Simulation summary

Within HSE06@PBE, a (11-20) slab of CaHfO₂F₂ [R3m] (3.7-Å-thick slab) is found to have a theoretical smallest direct gap of 6.250 eV.
A sheet of BiNbC2 [R3m] (1 layer) was studied in HSE06@PBE, where its theoretical smallest direct gap equals 2.350 eV.
Experiment gives Sn3SSe5 (alloy, P-3m1) an optical gap of 1.41 eV (300 K, piezoreflectance). Within PBE+D3(BJ), Sn₃SSe₅ [R3] is found to have a theoretical smallest direct gap of 0.799 eV.
A (110) slab of thortveitite-type cadmium pyroarsenate (16.4-Å-thick slab) was studied in HSE06@PBE, where its theoretical smallest direct gap equals 3.842 eV.